Q: What does r2SCAN give for the (110) face of Ir3 Sc2 Y1 (space group P4/mmm) (6.8 Å slab)?
A: The work function Φ is 4.11 eV.

Task: estimate the r²SCAN50 result for Ag2S (silver sulfide) (space group Cmcm).
Answer: calculated widest DOS gap near the Fermi level EF 4.495 eV and calculated highest occupied to lowest unoccupied eigenvalue gap 4.495 eV
In experiments on Ag2S (α, monoclinic), the band gap is 1.0 eV (298 K, approximate).

Task: estimate the r2SCAN result for a S-for-N substitution (next to 3 Ta and 3 Ti) in N5 Ta1 Ti2 W2 (space group P3m1) (substitution level 1/20).
Answer: DOS within ~0.4 eV of EF 0.400 states/eV per atom

Q: What does PBEsol give for a S-for-F substitution in Ag1 F6 Pt1 (space group R-3) (substitution level 1/24)?
A: The DOS within ~0.4 eV of EF is 0.645 states/eV per atom.

Q: What does HSE06 give for the (010) surface of Ga2NP (space group Cm) (3.5 Å film)?
A: The mean nearest-neighbour distance is 1.953 angstrom, the slab thickness d between the centres of the outermost atoms is 3.341 angstrom and the smallest interatomic separation is 1.840 angstrom.

Task: estimate the PBEsol result for a Hg-for-Al substitution (next to 6 Al, 2 Cu, 2 Ti and 2 W) in Al8 Cu1 Ti2 W1 (space group Amm2) (substitution level 1/24).
Answer: DOS within ~0.4 eV of EF 0.431 states/eV per atom

Q: What does HSE06 give for a Sn-for-Mg substitution in Mg1 N3 Zr2 (space group Pnma) (substitution level 1/8)?
A: The DOS within ~0.4 eV of EF is 0.143 states/eV per atom.

Q: What does PBEsol give for the (001) face of Ni1 Rh4 (space group Immm) (6.6 Å slab)?
A: The calculated bandgap is 0.00 eV.

Task: estimate the LC-ωPBE result for RbKAuP (space group Ama2).
Answer: calculated widest DOS gap near the Fermi level EF 5.444 eV and calculated highest occupied to lowest unoccupied eigenvalue gap 5.444 eV

Q: What does r²SCAN+rVV10 give for a Se-for-Te substitution (site 4 of 5) in Ge2 Sc2 Te5 (space group R3m) (substitution level 1/20)?
A: The DOS within ~0.4 eV of EF is 0.185 states/eV per atom.

Task: estimate the r2SCAN result for Cr substituting for Ge in alpha-GeTe (space group R3m) (12.5% Cr).
Answer: lattice parameter a 4.176 angstrom, unit-cell edge length c 10.69 angstrom, average distance from the dopant site to its 6 nearest neighbors 2.935 angstrom and relative change in volume per atom -3.847 %

Task: estimate the MS2 result for the neutral Cd self-interstitial in Cd2 S1 Se1 (space group I4_1/amd) (32 atoms per supercell, pure elements as reference) (remark: doubtful: it includes the strain energy of another functional's geometry).
Answer: defect formation energy 1.80 eV

Q: What does PET-OMAD-S (machine-learned potential) give for the (11-20) face of Br6 Hg1 Rb1 Sc1 (space group P312) (14.1 Å slab)?
A: The surface energy per unit area is 0.09 J/m^2.

Task: estimate the PBEsol result for a Ga-for-Cu substitution (site 1 of 2) in kesterite-type copper zinc germanium sulfide (substitution level 1/8) (remark: doubtful: two programs disagree under PBEsol).
Answer: 589 nm extinction coefficient 0.796

Q: What does r2SCAN give for the neutral vanadium self-interstitial in In3 Mg2 S8 V1 (space group R-3m) (28-atom supercell)?
A: The DOS within ~0.4 eV of EF is 0.171 states/eV per atom, the spin polarisation of the electronic states near the Fermi level is 64.57 %, the net μ_spin per cell is 7.004 μ_B and the largest local spin magnetic moment μ_spin is 2.302 μ_B.

Task: estimate the optB88-vdW result for an Au-for-Hf substitution in 1T-hafnium disulfide (substitution level 1/9).
Answer: net μ_spin per cell 1 μ_B and largest local spin magnetic moment μ_spin 0.260 μ_B

Task: estimate the PBEsol result for a neutral W-on-Ta antisite defect in Mo1 Ta1 W4 (space group P-3m1) (36 atoms per supercell, pure elements as reference).
Answer: defect formation energy 0.37 eV

Task: estimate the MACE-MPA-0 (machine-learned potential) result for the (110) face of Ge1 Ni5 (space group Cmme) (6.0 Å slab).
Answer: surface energy per unit area 1.90 J/m^2

Q: What does r²SCAN+SOC give for the (010) face of Ca3 Ga1 Mg2 (space group Cmmm) (16.1 Å slab)?
A: The work function Φ is 2.97 eV.

Q: What does HSE06 give for Ba2 O15 Sr3 Ta4 (space group P3m1)?
A: The calculated bandgap is 4.55 eV.

Q: What does MACE-MPA-0 (machine-learned potential) give for Ba1 Nb1 O6 Pb1 Ta1 (space group I4/mmm)?
A: The bulk modulus B is 166 GPa.

Task: estimate the PBEsol result for a neutral Si-site vacancy in O7 Si2 Ti1 Y1 (space group C2) (33-atom supercell).
Answer: calculated widest DOS gap near the Fermi level EF 3.118 eV and calculated highest occupied to lowest unoccupied eigenvalue gap 0.178 eV

Q: What does r2SCAN give for Ce2U2B3C5 (space group Pmm2)?
A: The D_calc is 9.561 g cm⁻³, the mean nearest-neighbour distance is 1.817 angstrom, the lattice parameter a is 3.303 angstrom, the b lattice parameter is 3.719 angstrom, the unit-cell edge length c is 12.00 angstrom and the average distance between U and its 11 nearest neighbours is 2.659 angstrom.

Task: estimate the r2SCAN result for a Ga-for-Al substitution (next to 6 Rh and 2 Ru) in Al6 Rh5 Ru1 (space group Immm) (substitution level 1/12).
Answer: ΔE_sub 0.87 eV

Task: estimate the optB88-vdW result for a sheet of NbSeSI2 (space group P-1) (2 layers).
Answer: ionization energy 5.38 eV

Task: estimate the HSE06 result for the (100) surface of ScMnSi (space group P4/nmm) (3.7 Å film).
Answer: DOS within ~0.2 eV of EF 0.314 states/eV per atom, spin polarisation of the electronic states near the Fermi level 18.79 % and largest local spin magnetic moment μ_spin 3.467 μ_B

Task: estimate the PBEsol+D3 result for the (100) face of Al1 In4 P2 Sb3 (space group C2) (14.6 Å slab).
Answer: EA 3.32 eV

Task: estimate the HSE06 result for S3 Sc5 Se1 Si1 (space group Cm).
Answer: mean atomic volume 18.6 Å³/atom

Task: estimate the PET-OMAD-S (machine-learned potential) result for the (110) surface of Ag9Cu (space group C2/m) (11.2 Å film).
Answer: surface energy per unit area 1.25 J/m^2

Q: What does sX-LDA give for a two-dimensional crystal of In1 S6 Sb3 (space group Cmc2_1) (1-layer slab)?
A: The ionization energy is 6.38 eV.

Task: estimate the MACE-MPA-0 (machine-learned potential) result for a neutral Ti-on-Hf antisite defect in Hf3 N8 Ti1 Zr3 (space group R-3m) (30 atoms per supercell, pure elements as reference).
Answer: defect formation energy 0.66 eV

Task: estimate the WC result for a Na-for-Ga substitution (site 2 of 2) in monoclinic gallium(III) sulfide (space group Cc) (substitution level 1/12).
Answer: calculated widest DOS gap near the Fermi level EF 1.469 eV and calculated highest occupied to lowest unoccupied eigenvalue gap 1.469 eV
Experimentally, undoped Ga2S3 (monoclinic, Cc) has a band gap of 3.05 eV (single crystal, 300 K, thermoreflectance).